Simulation summary

IrRuSi2Sr (I-4m2), platinum incorporated on the ruthenium sublattice, 1 in 5
functional: r²SCAN+SOC
electronic DOS in a window of about ±0.4 eV centered on the Fermi energy: 0.335 states/eV per atom

TiTa2Nb2 (C2/m), (100) surface, 20.0 Å film
functional: DFT (LDA)
electronic DOS in a window of about ±0.2 eV centered on the Fermi energy: 1.454 states/eV per atom

ordered In0.5Ga0.25Al0.25As (P-4m2), neutral vacancy on the indium sublattice, 32-atom cell
functional: DFT-HSE06
remark: doubtful: the run may have ended in a false, metastable or unconverged electronic or spin state
theoretical maximum gap around the Fermi energy: 0.756 eV

Al2N2TaTi3 (P3m1)
functional: rev-vdW-DF2
electronic DOS in a window of about ±0.4 eV centered on the Fermi energy: 0.428 states/eV per atom

Al4Ni5Zr (P4/mmm)
functional: EAM (force field)
mean atomic volume: 13.9 Å³ per atom

A15 Cr3Rh (Pm-3n), iron incorporated on the rhodium sublattice, 1 in 8
functional: TPSS
remark: doubtful
electronic DOS in a window of about ±0.4 eV centered on the Fermi energy: 1.064 states/eV per atom
spin polarisation near the Fermi level: 1.11 %
net spin magnetic moment per cell: 1.175 Bohr magnetons
max. atomic spin moment m_s: 2.559 Bohr magnetons

Ag3InMg2 (Cmmm)
functional: r²SCAN+D3(BJ)+SOC
remark: doubtful: it includes the strain energy of another functional's geometry
ΔH_f: -0.18 eV per atom

C3Ta2Y2 (C2/m), (001) surface plane, 16.3 Å film
functional: SevenNet-0 (machine-learned potential)
E_surf: 1.26 J/m2

SbSiTe2Y4 (P2/m), neutral interstitial silicon, 32-atom cell, from the pure elements
functional: DFT-PBEsol
formation enthalpy: 1.84 eV

Al4Co8Sc3Zr (Pm-3m)
functional: DFT-r2SCAN
electronic DOS in a window of about ±0.4 eV centered on the Fermi energy: 0.452 states/eV per atom
polycrystalline shear modulus in the Voigt-Reuss-Hill approximation: 79.78 GPa
E_VRH: 201.5 GPa
elastic modulus C11: 231.8 GPa
elastic modulus C12: 96.67 GPa
elastic modulus C44: 89.13 GPa

TlAsTe2 (R3m), neutral Cu interstitial, 28-atom cell, from the pure elements
functional: r²SCAN+SOC
remark: doubtful: it includes the strain energy of another functional's geometry
formation enthalpy: 0.45 eV

HfNScZr2 (P2/m), bismuth incorporated on the scandium sublattice, 1 in 6
functional: mBEEF
remark: doubtful: it includes the strain energy of another functional's geometry
substitution energy: -0.22 eV

PdW3 (Pm-3n)
functional: DFT-PBEsol
ΔH_f: 0.17 eV per atom

germanium diselenide (GeSe2) (I-42d), niobium incorporated on the germanium sublattice, 1 in 10
functional: DFT-PBEsol
net spin magnetic moment per cell: 1 Bohr magnetons
max. atomic spin moment m_s: 0.442 Bohr magnetons

PRh4Si (R-3m), chlorine incorporated on the phosphorus sublattice, 1 in 4
functional: DFT-PBEsol
electronic DOS in a window of about ±0.4 eV centered on the Fermi energy: 0.505 states/eV per atom

Hf3Pd4Si4 (Immm), germanium incorporated on the silicon sublattice (next to 6 Hf, 2 Pd and 1 Si), 25% Ge
functional: DFT-r2SCAN
unit cell dimension a: 3.972 Å
b-axis length: 6.777 Å
unit-cell parameter c: 13.13 Å
average distance from the dopant site to its 9 nearest neighbors: 2.761 Å
per-atom volume change ΔV/V_0: 1.278 %

AgAlS2 (P3m1), Bi substituting for S (4-fold site), 12.5% Bi
functional: PBE0
theoretical maximum gap around the Fermi energy: 0.311 eV
theoretical HOMO-LUMO gap: 0.000 eV
measured: undoped AgAlS2 (I-42d): band gap 3.13 eV (single crystal, room-temperature gap)

Cd2Mg3S6Zn (P3m1)
functional: DD-r²SCANH
theoretical maximum gap around the Fermi energy: 3.616 eV
theoretical HOMO-LUMO gap: 3.616 eV

Mg3RuZn8 (P3m1)
functional: r²SCAN+SOC
electronic DOS in a window of about ±0.4 eV centered on the Fermi energy: 0.234 states/eV per atom

BiLa2Pd2 (P4/mbm), neutral bismuth antisite on the lanthanum site, 30-atom cell
functional: DFT-HSE06
electronic DOS in a window of about ±0.4 eV centered on the Fermi energy: 0.455 states/eV per atom

Cl3CsPd (Ibam), gold incorporated on the palladium sublattice, 1 in 8
functional: B3LYP
remark: doubtful
theoretical maximum gap around the Fermi energy: 2.168 eV

Hf5C4N (I4/m), (100) surface, 10.9 Å film
functional: DFT-HSE06
remark: doubtful: it includes the strain energy of another functional's geometry
E_surf: 2.45 J/m2

C2GeInTi4 (P-6m2)
functional: DFT-PBEsol
electronic DOS in a window of about ±0.4 eV centered on the Fermi energy: 0.397 states/eV per atom

ordered PtSe1.4S0.2Te0.4 (P-1), close pair
functional: DFT (LDA)
electronic DOS in a window of about ±0.4 eV centered on the Fermi energy: 0.296 states/eV per atom

Ag3Mg2Sc2 (R-3m), (0001) surface plane, 21.3 Å film
functional: DFT-PBEsol
E_vac − E_F: 3.67 eV

Co3In2O8 (C2/m), (110) surface, 14.8 Å film
functional: DFT-r2SCAN
electronic DOS in a window of about ±0.2 eV centered on the Fermi energy: 0.305 states/eV per atom
spin polarisation near the Fermi level: -92.79 %
max. atomic spin moment m_s: 1.881 Bohr magnetons

Al5Mn (P-62m), (10-10) surface plane, 4.0 Å film
functional: r²SCAN+rVV10
total magnetic moment per atom: 0.58 μB per atom

AlLi2Pt (F-43m), (110) surface plane, 10.6 Å film
functional: v2-sregTM
E_vac − E_F: 3.84 eV

B2Ba2MnO6 (C2/m), (100) surface plane, 12.5 Å film
functional: DFT-r2SCAN
remark: not the ground state
IP: 2.57 eV

Co2IrTi3 (P4/mmm), (101) surface plane, 8.4 Å film
functional: DFT-PBEsol
electronic DOS in a window of about ±0.2 eV centered on the Fermi energy: 0.958 states/eV per atom
spin polarisation near the Fermi level: 19.92 %
max. atomic spin moment m_s: 1.008 Bohr magnetons

RuSb2Sr (P4/nmm), (100) surface plane, 4.4 Å film
functional: DFT-PBEsol
conduction band minimum below the vacuum level: 3.98 eV

Cs2I6Po (Fm-3m)
functional: GAM
theoretical direct band gap: 1.779 eV